* K2ZnSnSeTe3 [Cm]: PBEsol DOS within ~0.2 eV of E_F 0.127 states/eV per atom
* C3ClN [P21/m]: rVV10 minimum optical phonon frequency ω_min at the Γ point (imaginary modes negative) 48.56 cm^-1
* ScInGaN3 [P3m1], -0.75% uniaxial strain along [0001]: MACE-MPA-0 (machine-learned potential) E(ε) − E(0) 0.639 meV atom⁻¹, uniaxial stress (tension positive) -2.389 GPa
* ordered Zr0.5Ti0.5V5 [C2/m]: optB88-vdW theoretical band gap 0.00 eV
* SrAg2GaSn [I4mm], on the lattice of SrAg2GaGe: PBEsol ρλ along the c-axis 10.51 10⁻¹⁶ Ω m²
* Ga2AlAsSe3 [Cm]: LDA m_h* (harmonic average over directions) 0.656 m₀
* Ti3CN2 [Cm]: SOGGA11 formation enthalpy -1.01 eV/atom
* SiS2 [P3221], at 1.5 GPa: r2SCAN theoretical band gap 2.74 eV
* CaCu4Zn2 [I4/mmm], on the lattice of CaAg4Zn2: HSE06 DOS within ~0.2 eV of E_F 0.291 states/eV per atom
* Ba2PbGe [C2]: HSE06 DOS within ~0.4 eV of E_F 0.302 states/eV per atom
* Sc2HfZnN [P4/mmm]: PET-OMat-S (machine-learned potential) formation enthalpy -0.94 eV/atom
* Cu2Sc2SO3 [Cm]: r2SCAN atomic volume 13.6 Å³ per atom
* LiAgMgSiSe3Te [P1]: MACE-MPA-0 (machine-learned potential) minimum optical phonon frequency ω_min at the Γ point (imaginary modes negative) 45.54 cm^-1
* MgPtCu4 [F-43m]: LDA formation enthalpy -0.21 eV/atom
* Ga2AlNAs2 [I-4m2]: SOGGA11 bulk elastic modulus 97 GPa
* ZrCuIn [P63mc]: r2SCAN minimum optical phonon frequency ω_min at the Γ point (imaginary modes negative) 104.9 cm^-1
* In4Bi3Sb [P-43m]: PBEsol+D3(BJ) (remark: doubtful: it includes the strain energy of another functional's geometry) excess enthalpy over a mechanical mixture of F-43m InSb and F-43m InBi 3.273 meV atom⁻¹
* LuTaO4 [Cmc21]: r2SCAN (remark: without LO-TO splitting) maximum zone-center phonon frequency (no LO-TO splitting) 918 cm^-1
* TiO [P-62m]: AM05+U atomic volume 10.6 Å³ per atom; vs measured: TiO (Fm-3m): volume 9.89 Å³/atom (diffraction)
* ordered K1.5Rb0.5Sn0.5Ge0.5As2 [P1]: r2SCAN formation enthalpy -0.53 eV/atom
* TlInZnSiTe4 [I222], +1% uniaxial strain along [100]: r2SCAN E(ε) − E(0) 0.522 meV atom⁻¹, uniaxial stress (tension positive) 0.541 GPa
* TiS3 [Cmcm], +1.5% biaxial strain in the (010) plane: LDA (remark: without LO-TO splitting) maximum zone-center phonon frequency (no LO-TO splitting) 547 cm^-1; vs measured: unstrained TiS3 (P21/m): highest zone-centre phonon 562 cm⁻¹ (298 K, Ag mode, Raman)
* MgGa2Se4 [I-42m]: PBEsol C33 46.86 GPa, C44 20.00 GPa, ν (Hill average) 0.297, longitudinal sound speed in the polycrystalline material 3.710 km/s, polycrystalline shear wave velocity 1.993 km/s, Debye temperature (elastic) 227.6 K
* ordered LiIn0.5Ga0.5Te2 [I-42m]: PBEsol Debye temperature (elastic) 164.2 K
* Ni6SiGa [P4/mmm]: r2SCAN total magnetic moment per atom 0.16 μ_B/atom
* ordered Ga0.8Al0.2As [Imm2]: r2SCAN electron effective mass 0.07 m₀
* K2NaIrH6 [Fm-3m], +1.6% biaxial strain in the (110) plane: HSE06 theoretical band gap 3.81 eV
* Ag5In [R32]: BEEF-vdW atomic volume 19.3 Å³ per atom
* Cu8PdPt [P4/m], on the lattice of Ir8PdPt: MACE-MPA-0 (machine-learned potential) minimum optical phonon frequency ω_min at the Γ point (imaginary modes negative) 75.07 cm^-1
* Ti2NiAu [P4mm]: HSE06 DOS within ~0.2 eV of E_F 0.480 states/eV per atom, mean Fermi velocity ⟨v_F⟩ 4.251 10⁵ m/s, Voigt–Reuss–Hill shear modulus 66.62 GPa, Young's modulus (Voigt–Reuss–Hill average) 175.5 GPa, C11 221.5 GPa, C12 122.1 GPa
* YScInN3 [P3m1], -1.5% biaxial strain in the (10-10) plane: SG4 atomic volume 12.4 Å³ per atom
* TiCu3 [Pm-3m]: optB88-vdW total magnetic moment per atom 0.31 μ_B/atom